DFT results

At the DD-RSH-CAM level, lead replacing germanium in MgAgAs-type TiPtGe (1/8 substitution) shows a calculated widest gap in the density of states around EF of 1.280 eV and a calculated gap between the highest occupied and lowest unoccupied levels of 1.280 eV. At the PBEsol level, bismuth replacing strontium in Sr3FeN3 (P6_3/m, #176) (1/12 substitution) shows a substitutional energy of 2.32 eV. At the RS-DDH level, rubidium replacing cesium in CsLi2H3O3 (P2_1/m, #11) (1/4 substitution) shows a calculated widest gap in the density of states around EF of 7.980 eV and a calculated gap between the highest occupied and lowest unoccupied levels of 7.980 eV. At the r2SCAN level, Cd7Se5Te2 (I-4m2) shows a lattice constant a of 4.435 Å and a c of 43.55 Å. In the lab, SrZnO2 (Pnma) shows a band gap of 3.95 eV (nanostructure, optical absorption edge). At the HSE06 level, SrZnO2 (100) (Pna2_1, #33) (film thickness 9.4 Å) shows a calculated minimum direct energy gap of 3.241 eV. According to HSE06, Rb2VF2Br4 (I4/mmm, #139) has a formation energy per atom of -2.07 eV per atom. According to r²SCAN+rVV10, cobalt replacing iron in WFe2Ni (P4/mmm, #123) (1/16 substitution) (remark: doubtful: it includes the strain energy of another functional's geometry) has a substitutional energy of -0.12 eV. At the r²SCAN+SOC level, the (11-20) surface of HfZr2NbN4 (R3m) (6.4 Å film) shows a mean density of states in a window of roughly ±0.2 eV centred on EF of 0.486 states/eV per atom.